- MnTiS4 (space group P2/m): r2SCAN+rVV10 mean atomic volume 18.7 Å³ per atom
- triclinic Fr2 Hg3 S8 Sn2 (space group P-1): r2SCAN+rVV10 mean atomic volume 29.5 Å³ per atom
- orthorhombic Cr1 Mo2 Si6 (space group C222): r2SCAN mean atomic volume 12.8 Å³ per atom
- orthorhombic Ga1 Hf2 Te1 (space group Cmcm): r2SCAN+rVV10 mean atomic volume 21.5 Å³ per atom
- orthorhombic Bi1 Ga14 In1 (space group Amm2): r2SCAN mean atomic volume 20.2 Å³ per atom
- tetragonal La2 Ni1 Rh4 Sb3 (space group P-4m2): r2SCAN mean atomic volume 20.6 Å³ per atom
- Sr2Ir4Ga3Ge (space group P-4m2): r2SCAN mean atomic volume 19.1 Å³ per atom
- cubic Cu1 Ge1 Pd1 Ru1 (space group F-43m): r2SCAN mean atomic volume 13.3 Å³ per atom
- rhombohedral Ni3 Rh1 Sc2 (space group R-3m): r2SCAN mean atomic volume 14.1 Å³ per atom
- V3MoFe2 (space group P4/mmm): r2SCAN mean atomic volume 13.3 Å³ per atom
- orthorhombic O1 S1 Sr1 Zn1 (space group Cmc21): r2SCAN mean atomic volume 19.5 Å³ per atom
- monoclinic Br11 Ge5 K1 (space group C2/m): r2SCAN+rVV10 mean atomic volume 31.9 Å³ per atom
- monoclinic Ba2 Ge1 Si2 (space group C2/m): r2SCAN mean atomic volume 29.1 Å³ per atom
- hcp Cu: r2SCAN mean atomic volume 11.4 Å³ per atom [experiment: Cu (Fm-3m): volume = 11.58 Å³/atom (diffraction)]
- tetragonal Al2 Cr1 Cu1 Ir2 Ti2 (space group P-4m2): r2SCAN mean atomic volume 14.0 Å³ per atom
- tetragonal Ag2 Pd5 Te1 (space group I4mm): r2SCAN mean atomic volume 16.6 Å³ per atom
- monoclinic Ag1 Bi2 In8 (space group C2/m): r2SCAN mean atomic volume 27.6 Å³ per atom
- rhombohedral Sc2 Y1 (space group R-3m): r2SCAN mean atomic volume 27.6 Å³ per atom
- YHf2Rh2 (space group I4/mmm): r2SCAN mean atomic volume 21.4 Å³ per atom
- trigonal O6 Pd1 Te1 Tl1 (space group P-31c): r2SCAN mean atomic volume 13.1 Å³ per atom
- SeO2 (space group P212121): r2SCAN+rVV10 mean atomic volume 14.3 Å³ per atom [experiment: SeO2 (P42/mbc): volume = 14.75 Å³/atom (286 K, diffraction)]
- tetragonal Nb1 Zr2 (space group P4/nmm): r2SCAN mean atomic volume 21.5 Å³ per atom
- tetragonal Cu1 Rh2 Zn1 (space group P4/mmm): r2SCAN mean atomic volume 13.0 Å³ per atom
- rhombohedral Cl6 Na1 Os1 (space group R-3): r2SCAN+rVV10 mean atomic volume 24.2 Å³ per atom
- triclinic C15H14N4O6 (space group P-1): r2SCAN+rVV10 mean atomic volume 9.2 Å³ per atom
- monoclinic Am1 Br4 La1 (space group C2/c): r2SCAN+rVV10 mean atomic volume 30.9 Å³ per atom
- Na2LiMnCl6 (space group P1): r2SCAN+U mean atomic volume 22.6 Å³ per atom
- orthorhombic Ba2 Cd1 Pa1 S5 (space group Cmc21): r2SCAN+rVV10 mean atomic volume 26.8 Å³ per atom
- MgRhPdSb (space group F-43m): r2SCAN mean atomic volume 16.3 Å³ per atom
- hexagonal B4 Co11 Nd3 (space group P6/mmm): r2SCAN mean atomic volume 12.2 Å³ per atom [experiment: volume = 12.37 Å³/atom (diffraction)]
- monoclinic Cs1 Ra1 Se4 V1 (space group P21/m): r2SCAN+rVV10 mean atomic volume 33.5 Å³ per atom
- triclinic H6 K2 O6 Os1 (space group P-1): r2SCAN mean atomic volume 10.0 Å³ per atom